First-principles data

LaIr3Ni2 in P6/mmm by BLYP → calculated band gap E_g 0.00 eV
TiSe2 in P63mc, -1.6% biaxial strain in the (0001) plane by r2SCAN+rVV10 → calculated band gap E_g 0.00 eV [experimental value: unstrained TiSe2 (1T, normal (undistorted) phase, P-3m1): band gap = 0.08 eV (single crystal, ARPES)]
HfIrSi in P-62m by DFT-r2SCAN → near-Fermi-level density of states (DOS, window half-width ≈ 0.2 eV) 0.404 states/eV per atom
Ba4TaNbO9 in P3c1 by DFT-r2SCAN → formation energy from the elements -3.15 eV per atom